Simulation summary

1. orthorhombic Se2 Si1 Y3 (Immm): DFT-r2SCAN V/N 24.5 Å^3/atom
2. Fe3Co (P4/mmm): DFT-r2SCAN V/N 11.5 Å^3/atom
3. monoclinic Al4 O8 Si1 (C2/m): DFT-r2SCAN V/N 9.5 Å^3/atom
4. Mg7Pd2Ga2 (C2/m): DFT-r2SCAN V/N 18.3 Å^3/atom
5. tetragonal O2 Sb1 Tb2 (I4/mmm): DFT-r2SCAN V/N 19.8 Å^3/atom
6. HoMnAl (Imma): DFT-r2SCAN V/N 19.6 Å^3/atom
7. Zr6C2N (C2/m): DFT-r2SCAN V/N 16.9 Å^3/atom
8. orthorhombic SrPd2Sn4 intermetallic (Cmcm): r2SCAN+rVV10 V/N 23.3 Å^3/atom
9. tetragonal TmSc2Bi intermetallic (P4/mmm): DFT-r2SCAN V/N 25.3 Å^3/atom
10. tetragonal BaCu8P4 (barium copper phosphide) (I4/m): DFT-r2SCAN V/N 15.2 Å^3/atom; vs lab value: volume = 15.49 Å³/atom (diffraction)
11. rhombohedral Cd1 Hg1 Se1 Te1 (R3m): HSE06+D3 V/N 30.6 Å^3/atom
12. cubic hafnium oxysulfide (P213): DFT-r2SCAN V/N 15.3 Å^3/atom
13. spinel zinc chromite: DFT-r2SCAN V/N 10.3 Å^3/atom; vs lab value: volume = 10.32 Å³/atom (298 K, diffraction)
14. SrWN3 (C2/m): DFT-r2SCAN V/N 15.2 Å^3/atom
15. tetragonal BaZn2Sn2 intermetallic (P4/nmm): DFT-r2SCAN V/N 25.6 Å^3/atom; vs lab value: volume = 24.92 Å³/atom (diffraction)
16. monoclinic Gd5Mo2O12 (gadolinium molybdenum oxide) (C2/m): DFT-r2SCAN V/N 13.7 Å^3/atom